First-principles data

| crystal | space group | system | method | remark | volume per atom [Å³/atom] | observed |
|---|---|---|---|---|---|---|
| chalcopyrite CuAlS2 | I-42d | +3% biaxial strain in the (110) plane | LDA | - | 18.2 | unstrained CuAlS2 (I-42d): volume 18.38 Å³/atom (diffraction) |
| Rb2NaRhF6 | Fm-3m | - | optB88-vdW | - | 15.5 | volume 15.31 Å³/atom (diffraction) |
| MgMnPt2 | Cmmm | - | r2SCAN+rVV10 | - | 15.1 | - |
| LaNi | C2/m | - | r2SCAN | - | 26.3 | - |
| pyrite-type RuO2 | - | - | PET-MAD-S 1.6 (machine-learned potential) | - | 9.4 | RuO2 (P42/mnm): volume 10.45 Å³/atom (diffraction) |
| Ba3CaSi8 | R32 | - | PBEsol | - | 23.7 | - |
| Zn4SeSPo2 | I-4 | - | PBEsol | - | 25.3 | - |
| Hf2InC | R-3m | - | r2SCAN | - | 17.6 | - |
| MoPt2Ni | P4/mmm | - | r2SCAN | - | 14.3 | - |
| SnGe4SSe4 | R3m | - | PBEsol | doubtful: it relaxed to a cell whose proportions differ from the given one's by over 8% | 22.3 | - |
| tetragonal ZrO2 | - | - | r2SCAN | - | 11.3 | volume 11.16 Å³/atom (diffraction) |
| KTl2InBr4 | P2/m | -2.4% biaxial strain in the (100) plane | r2SCAN | - | 36.3 | - |
| InAl5N4As2 | R3 | +0.8% biaxial strain in the (0001) plane | PBEsol | - | 16.0 | - |
| Pd2FeAu | P4/mmm | - | HSE06 | doubtful: it relaxed to a cell whose proportions differ from the given one's by over 8% | 15.3 | - |
| CaC2-type YC2 | - | +1% biaxial strain in the (001) plane | HSE06 | - | 14.1 | unstrained YC2 (I4/mmm): volume 13.95 Å³/atom (diffraction) |
| ZrSi | Fm-3m | - | WC | - | 19.2 | ZrSi (Cmcm): volume 17.49 Å³/atom (diffraction) |
| V2N | Pnnm | - | HSEsol | - | 9.9 | - |
| Sr2GeO4 | P21/m | - | MACE-MPA-0 (machine-learned potential) | - | 16.5 | - |
| Ga6N2P2SbAs | P1 | - | PET-MAD-S 1.6 (machine-learned potential) | - | 18.3 | - |
| PdAl | P213 | - | EAM (force field) | - | 16.1 | - |
| Hg4S2SeTe | I-42m | - | vdW-DF3-opt2 | - | 29.4 | - |
| Y2ScInN4 | Cmmm | +2.4% biaxial strain in the (001) plane | PET-OMat-S (machine-learned potential) | - | 14.1 | - |
| Sc4Sb2AsTe | Cmmm | - | HISS | - | 23.9 | - |
| NbW2MoB4 | Amm2 | - | LDA | - | 10.2 | - |
| Pb5C4Ge | I-4 | - | HSE06 | - | 20.4 | - |
| Au2Hg2Sc2TeS5 | P1 | - | PBEsol | - | 24.5 | - |
| HgAu5Cu2 | I4/mmm | - | PBEsol | - | 16.1 | - |
| Hf2IrAl3 | R-3m | - | SCAN | - | 16.2 | - |
| K4Na4SOSe2 | I4mm | - | r2SCAN | - | 25.5 | - |
| RuRhAu2 | F222 | - | WC | - | 15.3 | - |
| TiOs2Ge | Fm-3m | - | MS-PBEl | - | 14.0 | - |
| Sn3Pb3S2Se4 | C2 | -0.5% biaxial strain in the (010) plane | PET-OMat-S (machine-learned potential) | - | 27.9 | - |